Na3Ag3W2O6F6 (R-3): calculated and measured properties

Volume
- calculated, r2SCAN: 13.49 Å³/atom
- calculated, r²SCAN+rVV10: 13.18 Å³/atom
- measured: 13.63 Å³/atom (diffraction)